AuCu3-type LuGa3 by HSE06 hybrid DFT → ΔH_f -0.50 eV/atom; vs experiment: formation enthalpy = -209 kJ/mol (high-temperature direct synthesis calorimetry)
ScGaB2O6 (R-3) by DFT (PBEsol) → K_0 186 GPa
InCrFCl2 (P4/mmm), spins up-up-down by DFT-LDA → magnetic moment 0.27 μ_B/atom
IrPd2NiSi4 (Pm) by r2SCAN meta-GGA → ΔH_f -0.55 eV/atom
WAlO4 (Pmmm) by HSE06 hybrid DFT (remark: doubtful: it includes the strain energy of another functional's geometry) → ΔH_f -2.27 eV/atom
MnAl2SnO6 (R3) by DFT-LDA → maximum site-projected spin moment 4.759 μB
C14H24Pb2 (C2/m) by evGW0@r2SCAN → theoretical electronic band gap 7.08 eV
SeOCl2 (P2_1/m), at 2 GPa by HSE06+D3(BJ) → theoretical electronic band gap 3.63 eV
AgSbSe (Pnma) by B3LYP (remark: doubtful: the run may have ended in a false, metastable or unconverged electronic or spin state) → theoretical electronic band gap 0.26 eV
Ti4MnPd3 (P4/mmm) by HISS → theoretical electronic band gap 0.00 eV
Nb2IrAl5 (C2/m) by r2SCAN meta-GGA → mean distance between the niobium site and the 12 closest atoms 2.818 angstrom
CrFe5Al4 (P4/mmm), +2.25% uniaxial strain along [001] by DFT (PBEsol) → mean atomic volume 11.4 Å³/atom
CoPdZrSi2 (F222) by HSE06 hybrid DFT → mean atomic volume 14.4 Å³/atom
Sc4ZrFe5 (P4/mmm), at 6 GPa by HSE06 hybrid DFT (remark: doubtful) → DOS within ~0.2 eV of E_F 0.577 states/eV per atom, degree of spin polarisation around E_F -0.75 %, maximum site-projected spin moment 3.197 μB
SrCa3SiGe (Cm) by r2SCAN meta-GGA → ΔH_f -0.63 eV/atom
MgY2SiO6 (R-3) by HSE06+BSE → lowest direct exciton binding energy 0.671 eV, optical gap (lowest bright exciton) 6.303 eV, BSE refractive index at 589 nm 2.018